Simulation summary

formula; symmetry; case; theory; remark; result; lab value
AlLaF6; No. 225; -; DD-RSH-CAM; -; calculated smallest direct gap 14.07 eV; -
magnesium silicon nitride (MgSiN2); No. 156; -; DFT (LDA); -; calculated smallest direct gap 1.839 eV; MgSiN2 (Pna21): smallest direct gap = 6.35 eV (film, optical transmittance)
Ag2KCs3P2; No. 6; -; DFT-HSE06; -; "calculated smallest direct gap 1.611 eV; direction-averaged hole mass mh (harmonic mean) 1.635 m0"; -
Sb2S2Se; R-3m; -; HSE06+D3; -; calculated smallest direct gap 1.025 eV; Sb2S2Se (alloy, Pnma): band gap = 1.42 eV (film, optical transmission)
KSbO2; No. 15; -; DFT-HSE06; -; calculated smallest direct gap 3.028 eV; -
InAlPAs; Pmm2; on the lattice of InGaPAs; DFT (LDA); -; calculated smallest direct gap 0.847 eV; -
Ga3BP4; No. 160; +2% uniaxial strain along [0001]; rVV10; -; calculated smallest direct gap 0.668 eV; -
HgPbBr2I2; No. 12; -; vdW-DF3-opt2; -; calculated smallest direct gap 1.518 eV; -
Al2AuAgO4; No. 187; at 10 GPa; DFT-PBEsol; -; calculated smallest direct gap 1.668 eV; -
yttrium orthoaluminate (YAlO3); No. 167; +2.4% biaxial strain in the (0001) plane; vdW-DF-cx; -; calculated smallest direct gap 4.777 eV; -
rock-salt AgCl; Fm-3m; -1.6% uniaxial strain along [111]; DFT-HSE06; doubtful: the pseudopotential, basis or grid may have caused an error; calculated smallest direct gap 4.076 eV; unstrained AgCl (Fm-3m): smallest direct gap = 5.15 eV
SnSiO4; No. 65; -; DD-RSH-CAM; -; calculated smallest direct gap 5.578 eV; -
HfPb2OS3; No. 71; -; DFT-HSE06; -; calculated smallest direct gap 1.878 eV; -
ScZnRhO4; Imma; +0.75% biaxial strain in the (100) plane; GW (G0W0 from PBE); -; calculated smallest direct gap 1.791 eV; -
MgAgRbCl4; No. 107; on the lattice of RbKMgCl4; OFR2; -; calculated smallest direct gap 3.131 eV; -
PbO2; I4/m; -; rev-vdW-DF2; -; calculated smallest direct gap 0.614 eV; -